| Compound | Space group | System | Method | Result | experiment |
|---|---|---|---|---|---|
| Cd3Zn2S2Te3 | Imm2 | (1 0 0) facet, film thickness 8.6 Å | HISS | calculated minimum direct band gap 2.296 eV | - |
| In4GaNAs4 | I-4 | (100) surface, 9.1 Å film | HSE03 | calculated minimum direct band gap 1.449 eV | - |
| Al5As2Sb3 | R3m | - | r²SCAN | calculated minimum direct band gap 1.004 eV | - |
| ReTe2 (rhenium ditelluride) | P-1 | free-standing 2D crystal, 2-layer stack | HSE06+D3 | calculated minimum direct band gap 1.423 eV; orientationally averaged effective hole mass (harmonic average) 1.036 m_0 | - |
| Sr2N2Cl | C2/c | (0 1 0) facet, film thickness 8.1 Å | r²SCAN | calculated minimum direct band gap 0.470 eV | - |
| W3MoS8 | Pm | sheet, 1 layer | TM | calculated minimum direct band gap 1.784 eV | Mo0.25W0.75S2 (alloy, P63/mmc): optical gap = 1.9 eV (1 layer, reflectance contrast at room temperature) |
| SrCu2Se2 | P-3m1 | (11-20) facet, film thickness 10.3 Å | HSE | calculated minimum direct band gap 1.797 eV | - |
| ordered Cd0.5Zn0.5S | P-4m2 | (1 0 0) facet, film thickness 9.8 Å | HSE | calculated minimum direct band gap 2.830 eV | - |